Computed values

When WSi3O8 [C222] is calculated with RPA@r2SCAN (remark: doubtful: it includes the strain energy of another functional's geometry), the formation energy from the elements is -2.36 eV per atom.
We ran PET-OMat-S (machine-learned potential) on ordered FePd2Se1.5S0.5 [Cm] and found that its formation energy from the elements is -0.27 eV per atom.
We ran rMS-RPBEl on Cu2InSn [Pmmn] (remark: doubtful: it includes the strain energy of another functional's geometry) and found that its formation energy from the elements is -0.02 eV per atom.
We ran TM on Sr2PdAg3Zn4 [P-4m2] (remark: doubtful: it includes the strain energy of another functional's geometry) and found that its formation energy from the elements is -0.17 eV per atom.
When ordered Cs0.25Rb0.75BrF [Amm2] is calculated with HSE06, the formation energy from the elements is -1.87 eV per atom.
We ran r²SCAN on Co5RhNi5 [P1] and found that its formation energy from the elements is -0.01 eV per atom.
We ran r²SCAN on Mn4Pt4Ni5 [I4/m] (remark: not the ground state) and found that its formation energy from the elements is -0.35 eV per atom.
When SrCaIrAuIn4 [P1] is calculated with LDA (remark: doubtful: it includes the strain energy of another functional's geometry), the formation energy from the elements is -0.53 eV per atom.
When Ni9Ga3BC2 [P-3m1] is calculated with PBEsol, the formation energy from the elements is -0.16 eV per atom.
When HfAu4Hg [C2/m] is calculated with vdW-DF-cx (remark: doubtful: it includes the strain energy of another functional's geometry), the formation energy from the elements is -0.30 eV per atom.
We ran BEEF-vdW on Hf3Zr3CoIn2 [P-62m] and found that its formation energy from the elements is -0.18 eV per atom.
We ran HSE06 on Sc6GeTe3S2 [C2] and found that its formation energy from the elements is -1.47 eV per atom.
When CoNi2Se4 [C2/m] is calculated with OFR2 (remark: doubtful: it includes the strain energy of another functional's geometry), the formation energy from the elements is -0.34 eV per atom.
When CaNbO4 [P-1] is calculated with MACE-MPA-0 (machine-learned potential), the formation energy from the elements is -2.75 eV per atom.
When MgIn2Y3Zn3 [Amm2] is calculated with r²SCAN, the formation energy from the elements is -0.51 eV per atom.
When SrMgPdSi2 [I-4m2] is calculated with mBEEF (remark: doubtful: it includes the strain energy of another functional's geometry), the formation energy from the elements is -0.55 eV per atom.
We ran r2SCAN+SOC on Zr3Ir2AuAl3 [P-62m] (remark: doubtful: it includes the strain energy of another functional's geometry) and found that its formation energy from the elements is -0.91 eV per atom.
We ran r²SCAN on ordered Hf0.25Zr0.75TiGe [Amm2] and found that its formation energy from the elements is -0.78 eV per atom.
When hexagonal Ho2O3 is calculated with PBEsol (remark: not the ground state), the formation energy from the elements is -3.43 eV per atom. Experiment gives Ho2O3 (Ia-3) a formation enthalpy of -1883 kJ/mol (powder, 298.15 K, assessed combustion and solution calorimetry).
We ran r²SCAN on WInO4 [I41/a] and found that its formation energy from the elements is -2.02 eV per atom.
We ran LDA on Zr3AlSe [Cmcm] (remark: doubtful: it includes the strain energy of another functional's geometry) and found that its formation energy from the elements is -0.69 eV per atom.
When a 2D sheet of HfTi2Te6 [P-31m] (thickness 1 layer) is calculated with PET-MAD-S 1.6 (machine-learned potential) (remark: doubtful: it includes the strain energy of another functional's geometry), the formation energy from the elements is -0.85 eV per atom.
We ran PET-MAD-S 1.6+D3(BJ) (machine-learned potential) on a sheet of γ-InSe [R3m] (1 layer) and found that its formation energy from the elements is -0.61 eV per atom.
When Hf4NbC5 [I4/m] is calculated with HSE06 (remark: doubtful: it includes the strain energy of another functional's geometry), the formation energy from the elements is -1.00 eV per atom.
When Ti4CoNiAl5 [Pm] is calculated with MS-PBEl, the formation energy from the elements is -0.44 eV per atom.
We ran HSE06 on ScTeSe [Cmcm] (remark: doubtful: it includes the strain energy of another functional's geometry) and found that its formation energy from the elements is -1.41 eV per atom.
We ran r2SCAN+rVV10 on enargite-type Cu3PS4 (remark: doubtful: it includes the strain energy of another functional's geometry) and found that its formation energy from the elements is -0.43 eV per atom.
We ran N12 on Ba2SrB2O6 [C2/m] and found that its formation energy from the elements is -2.84 eV per atom.
When LiSr4B3N6 [Im-3m] is calculated with PBEsol, the formation energy from the elements is -1.17 eV per atom.
When Y2RhNiAl [Imm2] is calculated with r2SCAN+rVV10, the formation energy from the elements is -0.73 eV per atom.
We ran OFR2 on Mo2Sb3 [C2/m] (remark: doubtful: it includes the strain energy of another functional's geometry) and found that its formation energy from the elements is -0.01 eV per atom.
We ran vdW-DF3-opt1 on ordered In0.25Ga0.75Se0.875S0.125 [Cm] (remark: doubtful: it includes the strain energy of another functional's geometry) and found that its formation energy from the elements is -0.54 eV per atom.